Calculated properties

Compound, Space group, Case, Functional, Remark, Calculated direct band gap [eV], observed
1T-platinum(IV) sulfide, "P3̄m1, #164", on the r2SCAN+rVV10 structure, B3LYP, it relaxed far from the starting structure, 1.99, -
half-Heusler lithium zinc phosphide, -, on the r2SCAN structure, DD-r2SCANH with spin-orbit coupling, -, 2.77, -
Pb₇Bi₄Se₁₃, "C2/m, #12", on the r2SCAN+rVV10 structure, HSE06 with spin-orbit coupling, -, 0.33, "optical gap = 0.23 eV (at an unstated temperature, by diffuse reflectance)"
InP (indium(III) phosphide), -, on the r2SCAN+rVV10 structure, mTASK, -, 2.21, "band gap = 1.35 eV (sphalerite, at Γ)"